CuAgN2C2O2 [C2/m]
functional: DFT (LDA)
effective mass of electrons: 0.66 m_e

InMg2 [No. 59]
functional: DFT-HSE06
average DOS within approximately ±0.2 eV of the Fermi level: 0.281 states/eV per atom

TlAgRb2I4 [No. 10], in the Rb2KTlI4 lattice
functional: DFT-HSE06
lowest optical-branch frequency at the BZ center (negative for an imaginary mode): -34.77 1/cm

Al2Te3 [No. 156]
functional: r²SCAN+D3(BJ)
computed E_g^dir: 1.344 eV
experimental value: Al2Te3 (hexagonal, P63mc): band gap = 2.3 eV

tetragonal MgF2, input structure in space group 58, Pnnm
functional: DFT-HSE06
computed E_g^dir: 9.518 eV
experimental value: band gap = 12.2 eV

Pt3Ti2ZrSi3 [No. 156], -2% (0001) biaxial strain
functional: PET-OMat-S (machine-learned potential)
strain energy per atom: 13.27 meV atom⁻¹
avg. in-plane stress (+ = tension): -6.067 GPa

Al2Ga2P3Sb [No. 35]
functional: PET-OMAD-S (machine-learned potential)
VRH shear modulus G: 38.67 GPa
VRH-averaged elastic modulus E: 98.19 GPa
highest zone-center phonon frequency of the computed cell: 404.6 1/cm
polycrystalline Poisson's ratio ν (Hill average): 0.270
Vickers hardness predicted by an empirical model: 5.839 GPa
polycrystalline longitudinal elastic wave velocity v_l: 5.667 km s⁻¹

LiSnBi [R-3m]
functional: mBEEF
volume: 27.0 Å3/atom

PdPt3Al8 [Pm-3m]
functional: DFT-r2SCAN
bulk modulus: 138 GPa

Bi2Si2O7 [No. 12]
functional: Hartree-Fock
computed energy band gap: 10.08 eV

1T-NbSe2, 2 GPa
functional: r²SCAN+D3(BJ)
volume: 20.9 Å3/atom
experimental value: NbSe2 (P-6m2) at ambient pressure: volume = 22.24 Å³/atom (diffraction)

ZnAuZrMg [No. 216]
functional: WC
ΔE_f: -0.45 eV/atom

AlIn2P3 [No. 164], -2% (0001) biaxial strain
functional: DFT-HSE06
computed energy band gap: 0.00 eV

CsNO3 [Pmmn], -1% biaxial strain in the (100) plane
functional: DFT-PBEsol
static ε_r: 6.8
experimental value: unstrained CsNO3 (P31): static permittivity = 9.4 (in the basal plane, 298 K, at 0.5 MHz)

AlAg2LaMg [No. 119]
functional: optB88-vdW
volume: 22.7 Å3/atom

Sn4CuNi [No. 123]
functional: DFT-HSE06
volume: 21.2 Å3/atom